DFT results

chalcopyrite MgSiN2 in I-42d, +1.5% biaxial strain in the (001) plane by PBE => lattice constant a 4.693 Å, lattice constant c 7.891 Å, density 3.073 g/cm³, mean distance to the nearest neighbour 1.855 Å, shortest distance from N to its first shell of neighbours 1.765 Å, longest distance from N to its first shell of neighbours 1.765 Å [experimental value: unstrained MgSiN2 (Pna21): density 3.12 g/cm³ (X-ray density, X-ray powder diffraction)]
YGaAl2N4 in P-42m by PBEsol => lattice constant a 4.601 Å, lattice constant c 4.679 Å, density 4.505 g/cm³, mean distance to the nearest neighbour 1.970 Å, shortest distance from Al to its first shell of neighbours 1.932 Å, longest distance from Al to its first shell of neighbours 1.932 Å
MgSnO2 in Imma, Imma order by r2SCAN => lattice constant a 5.468 Å, lattice constant b 5.527 Å, lattice constant c 8.986 Å, density 4.281 g/cm³, mean distance to the nearest neighbour 2.043 Å
niobium(IV) sulfide (NbS2), 2D sheet by PBEsol => lattice constant a 3.299 Å, mean distance to the nearest neighbour 2.461 Å, height between the outermost atoms 3.115 Å
Cr3MnSi4 in R3, +1.6% biaxial strain in the (0001) plane by LDA => lattice constant a 6.477 Å, lattice constant c 7.673 Å, density 5.778 g/cm³, mean distance to the nearest neighbour 2.280 Å, shortest distance from Cr to its first shell of neighbours 2.301 Å, longest distance from Cr to its first shell of neighbours 2.797 Å
B2NAs in C2/m by rVV10 => lattice constant a 13.14 Å, lattice constant b 2.663 Å, lattice constant c 5.376 Å, density 4.061 g/cm³, mean distance to the nearest neighbour 1.641 Å, β of the conventional cell 106.0 °
edgarbaileyite (Hg6Si2O7), -1% biaxial strain in the (010) plane by PBEsol => lattice constant a 11.72 Å, lattice constant b 7.748 Å, lattice constant c 5.967 Å, density 9.015 g/cm³, mean distance to the nearest neighbour 1.836 Å, shortest distance from Hg to its first shell of neighbours 2.129 Å [experimental value: Hg6Si2O7 (C2/m): a = 11.725, b = 7.698, c = 5.967 Å (Guinier X-ray powder diffraction, on the paper's own axes); unstrained Hg6Si2O7 (edgarbaileyite, C2/m): density 9.4 g/cm³ (directly measured)]
rhombohedral antimony(III) iodide by PBE+D3(BJ) => lattice constant a 7.390 Å, lattice constant c 20.48 Å, density 5.169 g/cm³, mean distance to the nearest neighbour 3.017 Å [experimental value: a = 7.485, c = 20.93 Å (trigonal (red), AsI3 type, 298 K, X-ray powder diffraction), density 4.92 g/cm³ (rhombohedral, 298 K)]
Sr3ZrTi2O9 in P-3m1 by LDA => lattice constant a 5.560 Å, lattice constant c 6.833 Å, density 5.391 g/cm³, mean distance to the nearest neighbour 2.097 Å
TaNb2CN2 in C2/m, at 4 GPa by PBE => lattice constant a 16.34 Å, lattice constant b 3.121 Å, lattice constant c 5.399 Å, density 10.39 g/cm³, mean distance to the nearest neighbour 2.199 Å, shortest distance from C to its first shell of neighbours 2.181 Å
SnPtS3Se in P3m1, -0.8% biaxial strain in the (0001) plane by PBE+D3(BJ) => lattice constant a 3.616 Å, lattice constant c 11.10 Å, density 6.457 g/cm³, mean distance to the nearest neighbour 2.504 Å, shortest distance from Pt to its first shell of neighbours 2.403 Å, longest distance from Pt to its first shell of neighbours 2.409 Å
CsRbSnBr3I3 in C2 by PBEsol => lattice constant a 10.79 Å, lattice constant b 11.64 Å, lattice constant c 7.698 Å, density 4.571 g/cm³, mean distance to the nearest neighbour 2.931 Å, β of the conventional cell 134.0 °
WMoS2Te2 in Pm, -0.8% uniaxial strain along [010] by PBE+D3(BJ) => lattice constant a 6.020 Å, lattice constant b 3.250 Å, lattice constant c 13.09 Å, density 7.774 g/cm³, mean distance to the nearest neighbour 2.518 Å, shortest distance from W to its first shell of neighbours 2.388 Å
YScN2 in P4/mmm by PBE => lattice constant a 3.349 Å, lattice constant c 4.722 Å, density 5.076 g/cm³, mean distance to the nearest neighbour 2.361 Å
Zn2GeSiN4 in Pc, -3% biaxial strain in the (010) plane by PBEsol => lattice constant a 4.956 Å, lattice constant b 5.456 Å, lattice constant c 7.877 Å, density 5.757 g/cm³, mean distance to the nearest neighbour 1.809 Å, shortest distance from Zn to its first shell of neighbours 1.972 Å
SnGeO4 in Cmmm, -0.75% biaxial strain in the (001) plane by PBEsol => lattice constant a 6.402 Å, lattice constant b 6.513 Å, lattice constant c 3.077 Å, density 6.610 g/cm³, mean distance to the nearest neighbour 1.922 Å, shortest distance from O to its first shell of neighbours 1.868 Å
TiWS3Se in P3m1, +1.5% biaxial strain in the (0001) plane by PBE+D3(BJ) => lattice constant a 3.304 Å, lattice constant c 11.95 Å, density 5.980 g/cm³, mean distance to the nearest neighbour 2.447 Å, shortest distance from Ti to its first shell of neighbours 2.425 Å, longest distance from Ti to its first shell of neighbours 2.431 Å
HfTi2NbSi8 in Amm2, +1.5% biaxial strain in the (001) plane by PBEsol => lattice constant a 7.289 Å, lattice constant b 3.602 Å, lattice constant c 13.57 Å, density 5.516 g/cm³, mean distance to the nearest neighbour 2.537 Å, shortest distance from Hf to its first shell of neighbours 2.678 Å
FeCoB2 in P21/m by PBEsol => lattice constant a 3.921 Å, lattice constant b 3.002 Å, lattice constant c 5.182 Å, density 7.425 g/cm³, mean distance to the nearest neighbour 1.950 Å, β of the conventional cell 90.65 °
BaSrZr2O6 in P4/mmm by PBE => lattice constant a 4.194 Å, lattice constant c 8.388 Å, density 5.664 g/cm³, mean distance to the nearest neighbour 2.261 Å
GdMo4Si2 in P42/mnm by PBE+U => lattice constant a 7.438 Å, lattice constant c 4.342 Å
Sn2GeSi in C2/m, +3% biaxial strain in the (100) plane by PBE => lattice constant a 14.04 Å, lattice constant b 4.442 Å, lattice constant c 7.826 Å, density 4.677 g/cm³, mean distance to the nearest neighbour 2.584 Å, shortest distance from Sn to its first shell of neighbours 2.696 Å
Ga4P3As in Cm by PBE => lattice constant a 13.05 Å, lattice constant b 3.938 Å, lattice constant c 6.814 Å, density 4.303 g/cm³, mean distance to the nearest neighbour 2.393 Å, β of the conventional cell 100.1 °
K4CoBi2 in C2221 by PBE => lattice constant a 6.178 Å, lattice constant b 10.61 Å, lattice constant c 17.34 Å
TiNbGe2 in Amm2, -0.75% biaxial strain in the (100) plane by PBEsol => lattice constant a 8.451 Å, lattice constant b 3.037 Å, lattice constant c 4.995 Å, density 7.410 g/cm³, mean distance to the nearest neighbour 2.706 Å, shortest distance from Ti to its first shell of neighbours 2.695 Å
WMoTe4, 2D sheet by PBEsol => lattice constant a 3.410 Å, lattice constant b 6.258 Å, mean distance to the nearest neighbour 2.720 Å, height between the outermost atoms 4.133 Å, shortest distance from W to its first shell of neighbours 2.683 Å, longest distance from W to its first shell of neighbours 2.832 Å
PdCu3InBi in P-6m2, at 8 GPa by r2SCAN => lattice constant a 4.496 Å, lattice constant c 5.459 Å, density 10.79 g/cm³, mean distance to the nearest neighbour 2.578 Å, shortest distance from Bi to its first shell of neighbours 2.596 Å, longest distance from Bi to its first shell of neighbours 2.978 Å
VNb2TaO8 in Cmm2 by r2SCAN => lattice constant a 6.700 Å, lattice constant b 6.763 Å, lattice constant c 6.127 Å, density 6.528 g/cm³, mean distance to the nearest neighbour 1.997 Å, shortest distance from V to its first shell of neighbours 2.030 Å
CePd2Ga2 in P4/nmm, +0.75% biaxial strain in the (110) plane by PBEsol => lattice constant a 4.182 Å, lattice constant c 10.53 Å, density 8.879 g/cm³, mean distance to the nearest neighbour 2.620 Å, shortest distance from Pd to its first shell of neighbours 2.461 Å, longest distance from Pd to its first shell of neighbours 2.531 Å [experimental value: unstrained CePd2Ga2 (P4/nmm): a = 4.425, c = 9.845 Å (polycrystal, 295 K, powder XRD)]
In2YAl3N6 in Cm, +1% biaxial strain in the (001) plane by PBEsol => lattice constant a 12.47 Å, lattice constant b 3.377 Å, lattice constant c 7.775 Å, density 5.059 g/cm³, mean distance to the nearest neighbour 1.965 Å, shortest distance from Y to its first shell of neighbours 2.165 Å
TiTaNb2N4 in R-3m by PBEsol => lattice constant a 3.057 Å, lattice constant c 30.29 Å, density 9.563 g/cm³, mean distance to the nearest neighbour 2.153 Å
In2PSb in R3m by PBEsol => lattice constant a 4.373 Å, lattice constant c 21.55 Å, density 5.336 g/cm³, mean distance to the nearest neighbour 2.616 Å